DFT results

crystal & symmetry & system & method & remark & result & lab value \\
\hline
Po1 Se8 Te3 & C2, no. 5 & - & HSE06+D3(BJ) & - & cell volume per atom 27 Å3/atom & - \\
Rb2NaP & P63/mmc & +0.75% biaxial strain in the (0001) plane & PET-OMAD-S (machine-learned potential) & without LO-TO splitting & highest-frequency Γ mode without LO–TO splitting 170 cm-1 & - \\
Pt4 S2 Se5 Te1 & P3m1, no. 156 & - & DFT-LDA & doubtful: it includes the strain energy of another functional's geometry & ΔE_f -0.4 eV/atom & - \\
Nb1 Pt4 & I4/m, no. 87 & - & hybrid DFT (HSE06) & - & cell volume per atom 15 Å3/atom & - \\
Cd3 Mg1 Se1 Te3 & P3m1, no. 156 & - & HSEsol & without LO-TO splitting & highest-frequency Γ mode without LO–TO splitting 270 cm-1 & - \\
Ge2 O8 Ti1 Zr1 & Immm, no. 71 & at 5 GPa & DFT (PBEsol) & without LO-TO splitting & highest-frequency Γ mode without LO–TO splitting 833 cm-1 & - \\
Ag1 Ca1 Pd1 Y1 & F-43m, no. 216 & - & DFT-LDA & - & ΔE_f -0.5 eV/atom & - \\
Co3 Hf1 Sc2 & P4/mmm, no. 123 & - & DFT (r2SCAN) & - & total magnetic moment per atom 0.2 μ_B/atom & - \\
Mg1 Nb2 O5 & Cmcm, no. 63 & - & SevenNet-l3i5 (machine-learned potential) & - & cell volume per atom 13 Å3/atom & - \\
Al3 As3 Ga1 Sb1 & R3m, no. 160 & - & hybrid DFT (HSE06) & - & calculated E_gap 1.1 eV & - \\
NiCuAl2 & P3m1 & - & DFT (r2SCAN) & - & resistivity ρ at 300 K 7 micro-ohm cm & - \\
C1 Mo1 Ti2 & C2/m, no. 12 & on the lattice of Ti2NbC & MACE-MPA-0 (machine-learned potential) & - & minimum optical phonon frequency ω_min at the Γ point (imaginary modes negative) 89.61 cm-1 & - \\
Ir3 La1 Ti2 & P4/mmm, no. 123 & - & DFT-LDA & - & calculated E_gap 0.0 eV & - \\
In7P3As4 & R3m & - & DFT (r2SCAN) & - & cell volume per atom 27 Å3/atom & - \\
In2Al3Sb5 & R3m & - & GW (G₀W₀@r2SCAN) & - & calculated lowest direct bandgap 1.415 eV & - \\
F8 La1 Li5 & I-4m2, no. 119 & - & r2SCANh+SOC & - & calculated E_gap 9.3 eV & - \\
SrLaIr4Ge4 & Cmmm & - & DFT (PBEsol) & - & crystallographic density D_x 11.62 g/cm³; average distance from each atom to its closest neighbor 2.615 angstrom; unit-cell edge length a 5.894 angstrom; b-axis length 10.57 angstrom; unit-cell edge length c 5.898 angstrom; ⟨d_NN⟩ (La site, 16-fold coordination) 3.302 angstrom & - \\
NbSiAs & P4/nmm & - & SG4 & - & cell volume per atom 16 Å3/atom & volume 16.04 Å³/atom (diffraction) \\
Ca1 Li2 Pt1 & P4/mmm, no. 123 & - & rev-vdW-DF2 & - & DOS near E_F (about ±0.2 eV) 0.325 states/eV per atom & - \\
H1 Lu1 Te1 & P-6m2, no. 187 & - & DFT (r2SCAN) & - & ΔE_f -1.2 eV/atom & - \\
Al1 Ga1 In2 Se4 & C2, no. 5 & - & MACE-MPA-0 (machine-learned potential) & - & Hill shear modulus 8.31 GPa; modulus of elasticity (Hill average) 21.21 GPa; Poisson's ratio (Voigt–Reuss–Hill average) 0.276; polycrystalline P-wave velocity 2.387 km/s; transverse sound velocity v_t of the polycrystalline aggregate 1.329 km/s; Debye temperature from elastic constants 144.6 K & - \\
Hg2 Mg1 S3 Te1 Zn1 & Cm, no. 8 & - & DFT (PBEsol) & - & B_0 56 GPa & - \\
post-perovskite CaRuO3 & - & - & DFT (r2SCAN) & doubtful: a missing or small moment may come from starting with too little spin, or none & DOS near E_F (about ±0.4 eV) 0.641 states/eV per atom & - \\
Ba3 O9 Sc4 & R-3, no. 148 & - & rVV10 & doubtful: it includes the strain energy of another functional's geometry & ΔE_f -3.5 eV/atom & - \\